{"formula": "TaCr8", "sg": "I4/mmm", "xc": "PET-OMat-S (machine-learned potential)", "Voigt–Reuss–Hill shear modulus [GPa]": 104.9, "E_VRH [GPa]": 270.3, "elastic tensor component C11 [GPa]": 387.8, "elastic tensor component C12 [GPa]": 122.6, "elastic tensor component C13 [GPa]": 122.5, "elastic tensor component C33 [GPa]": 401.7}
{"formula": "K2NaNF6", "sg": "Fm-3m", "xc": "r2SCAN+D3(BJ)", "remark": "doubtful", "directionally averaged hole effective mass (harmonic mean) [m_0]": 6.789}
{"formula": "In2GaTeSe2", "sg": "Cm", "case": "-1% uniaxial strain along [100]", "xc": "HSE06+D3", "cell volume per atom [Å3/atom]": 30.9}
{"formula": "Ge3SSe2Te3", "sg": "P3m1", "xc": "rev-vdW-DF2", "cell volume per atom [Å3/atom]": 24.5}
{"formula": "Heusler TiCo2Al", "sg": "Fm-3m", "expt.": "ordered moment = 0.35 μB (for Co)", "xc": "GGA-PBEsol", "elastic tensor component C12 [GPa]": 144.0, "elastic tensor component C44 [GPa]": 126.4, "maximum atom-resolved spin moment [μB]": 0.546, "ν_VRH": 0.275, "longitudinal wave velocity of the polycrystalline aggregate [km s⁻¹]": 7.043, "vt (polycrystal) [km s⁻¹]": 3.924}
{"formula": "MgSn3O4", "sg": "P4mm", "xc": "rev-vdW-DF2", "directionally averaged hole effective mass (harmonic mean) [m_0]": 0.939}
{"formula": "CsKI2O6", "sg": "Pm", "case": "+1.5% biaxial strain parallel to (001), zero out-of-plane strain", "xc": "HSE", "mean nearest-neighbour (NN) spacing [Å]": 2.050, "minimum distance from K to its nearest neighbors [Å]": 2.913, "maximum first-shell K–neighbour separation r_max [Å]": 3.760}
{"formula": "Nb2TaVPb4Sb4", "sg": "I4mm", "xc": "r²SCAN", "total magnetic moment per atom [Bohr magnetons per atom]": 0.18}
{"formula": "dinickel silicide (Ni2Si)", "sg": "Pnma", "case": "(100) plane strained biaxially by -1.5%", "expt.": "unstrained Ni2Si (Pnma): volume = 10.87 Å³/atom (diffraction)", "xc": "r2SCAN+rVV10", "cell volume per atom [Å3/atom]": 10.5}
{"formula": "Ag2FeGeSe4", "sg": "Pmn21", "xc": "SevenNet-0 (machine-learned potential)", "remark": "not the ground state; without LO-TO splitting", "highest optical phonon frequency at Γ [1/cm]": 219}
{"formula": "TaTi3Si4C8", "sg": "R3m", "case": "at p = 4 GPa", "xc": "r2SCAN+SOC", "electronic density of states near the Fermi level (within about 0.4 eV) [states/eV per atom]": 0.162}
{"formula": "Ge3O4", "sg": "Pbam", "case": "under +1.12% shear between [100] and [010]", "xc": "r²SCAN", "mean nearest-neighbour (NN) spacing [Å]": 1.928, "minimum distance from O to its nearest neighbors [Å]": 1.903, "maximum first-shell O–neighbour separation r_max [Å]": 2.009}